crystal, symmetry, theory, result, experiment
Ca4CrV3O12, P-1, r2SCAN+U, compression modulus 190 GPa, -
MnMgGe, Pnma, DFT (r2SCAN), maximum local magnetic moment 4.08 μB; saturation magnetic polarisation Js 0.00 T; ferromagnetic stabilization energy relative to the lowest competing magnetic order -194.6 meV per magnetic atom, "MnMgGe (P4/nmm): ordered moment 3.3 μB (powder, for Mn, 2 K, neutron diffraction)"
Mn5NiN5, P4/nmm, DFT (r2SCAN), density 6.47 g/cc; formation energy ΔEcp relative to the most competing phases 33 meV/atom; cohesive energy Ec 4.57 eV per atom; total density of states (TDOS) at EF 0.37 per eV per atom, -
BeBCN3, P63/m, DFT (r2SCAN), cell volume per atom 9 A^3/atom, -